Simulation summary

compound	space group	system	theory	remark	result	measured
Zr3N2	R-3m, #166	external pressure of 3 GPa	SCAN+rVV10	doubtful: the average over energy may be far from the value at the Fermi level itself, and can even change the other way	electronic density of states near the Fermi level (within about 0.2 eV) 0.437 states/eV per atom	-
YRu2GeAs	I4mm, #107	-	DFT-PBEsol	-	lowest zone-center optical phonon frequency (negative if imaginary) 120.7 cm-1	-
Lu2MoO6	I-42m, #121	-	DFT-PBEsol	-	conduction-band effective mass 2.48 mₑ	-
InCuS2	P3m1, #156	-	DFT (LDA)	doubtful: the gap is so narrow that the bands may be crossed or inverted	calculated lowest direct bandgap 0.502 eV	InCuS2 (I-42d): band gap = 1.5 eV (optical absorption and thermoreflectance)